formula & space group & case & functional & remark & cell volume per atom [A^3/atom] & experiment \\
\hline
GeSi$_2$N$_4$ & #160 & - & PBE & - & 9.0 & - \\
WRu & R-3m & - & MACE-MPA-0 (machine-learned potential) & - & 15.1 & - \\
Hf$_3$Ni$_4$ & #148 & - & PET-OMat-S (machine-learned potential) & - & 15.2 & - \\
MoReTe$_4$ & #187 & pressurized to 6 GPa & rev-vdW-DF2 & - & 22.7 & - \\
Sn$_3$Si$_5$ & #8 & uniaxial [100] strain of -1.2% & LDA & - & 24.2 & - \\
Mn5FeSi2 & Amm2 & - & SevenNet-0 (machine-learned potential) & doubtful: it relaxed to a cell whose proportions differ from the given one's by over 8% & 11.1 & - \\
beta-indium sesquiselenide & - & - & LDA & - & 24.0 & volume 27.85 Å³/atom (diffraction) \\
In$_2$AlN$_3$ & #164 & - & revPBE+D3(BJ) & - & 11.2 & - \\
cadmium metastannate (CdSnO$_3$) & #62 & uniaxial [010] strain of +0.75% & PET-OMat-S+D3(BJ) (machine-learned potential) & - & 12.5 & - \\
EuGeN$_2$ & #156 & - & SevenNet-l3i5 (machine-learned potential) & doubtful: it relaxed to a cell whose proportions differ from the given one's by over 8% & 15.5 & - \\
HfZrN$_2$ & #123 & - & rSCAN & - & 11.7 & - \\
sodium monoxide (Na$_2$O) & #62 & uniaxial [100] strain of +1% & r2SCAN & - & 13.0 & unstrained Na2O (Fm-3m): volume 14.25 Å³/atom (diffraction) \\
IrNi3Si8 & R-3m & - & PBE & - & 14.0 & - \\
WNb2CN2 & P-6m2 & - & PBEsol & - & 10.6 & - \\
ditantalum pentoxide (Ta$_2$O$_5$) & #55 & - & PBE & - & 17.6 & Ta2O5 (Pmmm): volume 12.73 Å³/atom (diffraction) \\
L10 NiFe & - & pressurized to 6 GPa & PBEsol & - & 10.5 & NiFe (P4/mmm) at ambient pressure: volume 11.49 Å³/atom (diffraction) \\